First-principles data

| Formula | Symmetry | System | Method | Remark | Result | experiment |
|---|---|---|---|---|---|---|
| Zn2MgO3 | I4/mmm | - | DFT-HSE06 | - | computed max. energy gap near EF 3.354 eV; computed occupied-unoccupied gap 3.354 eV | Zn2MgO3 (alloy, P63mc): band gap = 3.99 eV (film, optical transmission) |
| ZnSn7O8 | Amm2 | neutral Sn vacancy (site 1 of 5), 32-atom cell | GW (G0W0@r²SCAN) | - | computed max. energy gap near EF 0.950 eV | - |
| ordered Al2Zr0.5Ti0.5O5 | Amm2 | - | r²SCAN+D3(BJ)-ATM | - | computed max. energy gap near EF 3.628 eV; computed occupied-unoccupied gap 3.628 eV | - |
| NbLaBa2O6 | C2/m | Ga atom occupying a Nb lattice site, 1 in 4 | DFT-HSE06 | - | computed max. energy gap near EF 3.173 eV; computed occupied-unoccupied gap 0.547 eV; M_tot per cell 2 μ_B; highest spin magnetic moment among all atomic sites 0.372 μ_B | - |
| NaO2Br | P21/c | Cl substituting for Br, 25% Cl | DFT-HSE06 | - | computed max. energy gap near EF 3.741 eV; computed occupied-unoccupied gap 3.741 eV | - |
| Cr2CdS4 thiospinel | - | P atom occupying a S lattice site, 12.5% P | HSEsol | - | computed max. energy gap near EF 0.847 eV; computed occupied-unoccupied gap 0.000 eV; M_tot per cell 11.07 μ_B; highest spin magnetic moment among all atomic sites 3.135 μ_B | undoped Cr2CdS4 (spinel, Fd-3m): optical gap = 1.6 eV (300 K, approximate) |
| β-Ca3N2 | - | - | DFT-HSE06 | - | computed max. energy gap near EF 1.730 eV; computed occupied-unoccupied gap 1.730 eV | Ca3N2 (α, anti-bixbyite, Ia-3): band gap = 1.55 eV |
| H6CdI2C2N2O2 | P-1 | Si substituting for C, 1 in 4 | DD-r²SCANH | - | computed max. energy gap near EF 5.549 eV; computed occupied-unoccupied gap 5.549 eV | - |
| Cd3Pb3S4Se2 | Cm | neutral Pb vacancy (site 1 of 3), 36-atom cell | mBEEF | - | computed max. energy gap near EF 1.372 eV; computed occupied-unoccupied gap 0.000 eV | - |
| TaLiO3 | Cmcm | Br atom occupying an O lattice site (next to 2 Li and 1 Ta), 1 in 18 | HSE06@PBE | - | computed max. energy gap near EF 2.950 eV; computed occupied-unoccupied gap 1.496 eV; M_tot per cell 1 μ_B; highest spin magnetic moment among all atomic sites 0.303 μ_B | undoped TaLiO3 (R3c): band gap = 4.5 eV (UV absorption edge) |
| SrGa4O7 | C2/c | Hg substituting for Ga (site 1 of 2), 1 in 8 | DFT-HSE06 | - | computed max. energy gap near EF 2.533 eV; computed occupied-unoccupied gap 1.329 eV; M_tot per cell 1 μ_B; highest spin magnetic moment among all atomic sites 0.240 μ_B | - |
| MgCd3Zn2O6 | Pm | Fe substituting for Zn (site 1 of 2), 1 in 4 | DFT-HSE06 | doubtful: the moment doesn't fit the electron count, so bands are partly filled on this k-mesh | computed max. energy gap near EF 1.385 eV; computed occupied-unoccupied gap 0.000 eV; M_tot per cell 4.5 μ_B; highest spin magnetic moment among all atomic sites 3.901 μ_B | - |
| scheelite-type VScO4 | I4_1/a | La atom occupying a vanadium lattice site, 1 in 8 | DFT-HSE06 | - | computed max. energy gap near EF 2.496 eV; computed occupied-unoccupied gap 0.000 eV; M_tot per cell 2 μ_B; highest spin magnetic moment among all atomic sites 0.320 μ_B | undoped VScO4 (I41/amd): optical gap = 3.49 eV (77 K, lowest band of the luminescence excitation spectrum) |
| ordered Mg0.5Hg0.5Se0.5Te0.5 | Pmm2 | neutral Mg vacancy, 32-atom cell | DFT-PBEsol | - | computed max. energy gap near EF 0.421 eV; computed occupied-unoccupied gap 0.000 eV | - |
| GaAl2P2Sb | I-4m2 | In substituting for Al, 1 in 10 | DD-r²SCANH | - | computed max. energy gap near EF 1.733 eV; computed occupied-unoccupied gap 1.733 eV | - |
| ordered PbS0.5Se0.25Te0.25 | Pm | - | rVV10 | - | computed max. energy gap near EF 0.335 eV; computed occupied-unoccupied gap 0.335 eV | - |
| Al3PAs2 | I-4m2 | neutral Al vacancy (next to 4 As), 30-atom cell | DFT-r2SCAN | - | computed max. energy gap near EF 1.110 eV; computed occupied-unoccupied gap 0.183 eV | - |
| Mg2SiO4 | P-3m1 | - | r²SCAN+D3(BJ)-ATM | - | computed max. energy gap near EF 5.693 eV; computed occupied-unoccupied gap 5.693 eV | Mg2SiO4 (forsterite, Pnma): band gap = 7.8 eV |
| ordered GaP0.125As0.875 | I-42m | Ge atom occupying a Ga lattice site (next to 3 As and 1 P), 1 in 16 | DFT-HSE06 | - | computed max. energy gap near EF 0.884 eV; computed occupied-unoccupied gap 0.000 eV | - |
| Hf3S4SeTe | Cm | P atom occupying a Se lattice site, 1 in 4 | HSE06+D3(BJ) | - | computed max. energy gap near EF 0.208 eV; computed occupied-unoccupied gap 0.000 eV | - |
| M-TaGdO4 | - | Cr atom occupying a Ta lattice site, 1 in 4 | DFT-HSE06 | doubtful | computed max. energy gap near EF 2.557 eV | - |
| RuLaMgBaO6 | I-4 | Cs atom occupying a Ba lattice site, 1 in 4 | DFT-r2SCAN | not the ground state | computed max. energy gap near EF 0.809 eV; computed occupied-unoccupied gap 0.000 eV | - |
| Cd3S2Te | Fdd2 | - | r²SCAN+D4 | - | computed max. energy gap near EF 1.189 eV; computed occupied-unoccupied gap 1.189 eV | - |
| TaKO3 | Pm-3m | Co atom occupying a Ta lattice site, 1 in 8 | DFT-HSE06 | doubtful: the moment doesn't fit the electron count, so bands are partly filled on this k-mesh | computed max. energy gap near EF 0.531 eV; computed occupied-unoccupied gap 0.000 eV; M_tot per cell 3.5 μ_B; highest spin magnetic moment among all atomic sites 2.267 μ_B | undoped TaKO3 (perovskite, Pm-3m): band gap = 3.5 eV (approximate) |